trigonal CsHo(SeO₄)₂ (space group P3̄, trigonal) by HSE (remark: 4f levels left out) -> theoretical lowest direct bandgap 6.24 eV
rhombohedral CaY₂ZrO₆ (space group R3, rhombohedral) by HSE -> theoretical lowest direct bandgap 6.36 eV, theoretical Eg^SOC 6.23 eV
monoclinic BaPu(AsO₄)₂ (space group C2/m, monoclinic) by HSE -> theoretical lowest direct bandgap 3.36 eV
TbErNCl3 (space group C2/m) by HSE (remark: 4f levels left out) -> theoretical lowest direct bandgap 3.85 eV
rhombohedral Y₆PoO₁₂ (space group R3̄, rhombohedral) by HSE -> theoretical lowest direct bandgap 2.96 eV, theoretical Eg^SOC 2.88 eV, theoretical Eg^dir (with SOC) 3.00 eV
triclinic C₉H₁₁N₃O₂S (space group P1̄, triclinic) by HSE -> theoretical lowest direct bandgap 2.93 eV, theoretical Eg^SOC 2.80 eV
Cu2ZrF8 (space group I222) by HSE -> theoretical lowest direct bandgap 5.49 eV
BaSrNH (space group R3m) by HSE -> theoretical lowest direct bandgap 2.67 eV, theoretical Eg^SOC 2.56 eV
n = 3 Ruddlesden-Popper Ca₄Mn₃O₁₀ by HSE -> theoretical lowest direct bandgap 2.59 eV
tetragonal Ra₃Sc₂S₆ (space group I4/mmm, tetragonal) by HSE -> theoretical lowest direct bandgap 1.99 eV, theoretical Eg^SOC 1.99 eV, theoretical Eg^dir (with SOC) 1.99 eV
monoclinic CsNaMoS₄ (space group P2₁/m, monoclinic) by r²SCAN+rVV10 -> theoretical lowest direct bandgap 1.81 eV
monoclinic CsRb₂PuF₆ (space group P2₁/c, monoclinic) by r²SCAN+U -> theoretical lowest direct bandgap 2.14 eV, theoretical Eg^SOC 1.68 eV
orthorhombic CoReO₄ (space group Cmmm, orthorhombic) by HSE -> theoretical lowest direct bandgap 2.24 eV
tetragonal Ag₂SbO₄ (space group P4₁22, tetragonal) by HSE -> theoretical lowest direct bandgap 1.35 eV, theoretical Eg^SOC 1.32 eV
monoclinic GeSi₂O₆ (space group C2/c, monoclinic) by HSE -> theoretical lowest direct bandgap 6.82 eV, theoretical Eg^SOC 6.63 eV
C10H9BrN2O3 (space group P-1) by r²SCAN+rVV10 -> theoretical lowest direct bandgap 2.19 eV
orthorhombic Fr₂NiP₂ (space group Cmcm, orthorhombic) by r²SCAN+rVV10 -> theoretical lowest direct bandgap 0.89 eV, theoretical Eg^SOC 0.67 eV, theoretical Eg^dir (with SOC) 0.90 eV
orthorhombic Fe₃Sb₂O₄Br₄ (space group Cmce, orthorhombic) by HSE -> theoretical lowest direct bandgap 2.79 eV, theoretical Eg^SOC 2.75 eV
MgAl2O4 (space group R3m) by HSE -> theoretical lowest direct bandgap 6.66 eV, theoretical Eg^SOC 6.65 eV
monoclinic K₃Ce₂ScSe₆ (space group C2/m, monoclinic) by HSE -> theoretical lowest direct bandgap 3.06 eV
monoclinic Ca₂Ag₄F₉ (space group C2/c, monoclinic) by HSE -> theoretical lowest direct bandgap 0.33 eV
monoclinic CoHfCl₆ (space group C2/c, monoclinic) by HSE -> theoretical lowest direct bandgap 4.36 eV, theoretical Eg^SOC 4.32 eV
CsLa3CBr6 (space group C2/m) by HSE -> theoretical lowest direct bandgap 0.98 eV, theoretical Eg^SOC 0.87 eV
tetragonal Cs₃Sn₂I₂Br₅ (space group I4/mmm, tetragonal) by HSE -> theoretical lowest direct bandgap 1.33 eV, theoretical Eg^SOC 1.11 eV, theoretical Eg^dir (with SOC) 1.11 eV
orthorhombic RbSrScF₆ (space group Imma, orthorhombic) by HSE -> theoretical lowest direct bandgap 8.33 eV, theoretical Eg^SOC 8.32 eV
triclinic Tb₂CuGe₄O₁₂ (space group P1̄, triclinic) by HSE (remark: 4f levels left out) -> theoretical lowest direct bandgap 4.49 eV
Cs2KLuAs2 (space group Ibam) by HSE -> theoretical lowest direct bandgap 1.80 eV, theoretical Eg^SOC 1.79 eV
Y5V2O12 (space group C2/m) by r²SCAN+U -> theoretical lowest direct bandgap 1.15 eV
Ca3BiP (space group R-3c) by HSE -> theoretical lowest direct bandgap 1.08 eV, theoretical Eg^SOC 0.80 eV, theoretical Eg^dir (with SOC) 0.80 eV
monoclinic Sr₂CrO₄ (space group P2₁/c, monoclinic) by r²SCAN+U -> theoretical lowest direct bandgap 2.18 eV [experiment: Sr2CrO4 (I4/mmm): band gap = 0.3 eV (film, in-plane optical conductivity)]
trigonal RbAgThCl₆ (space group P3̄1c, trigonal) by r²SCAN+rVV10 -> theoretical lowest direct bandgap 3.94 eV, theoretical Eg^SOC 3.82 eV
monoclinic C₂₄H₂₂Cl₆N₆O₄Zn (space group C2, monoclinic) by r²SCAN+rVV10 -> theoretical lowest direct bandgap 4.37 eV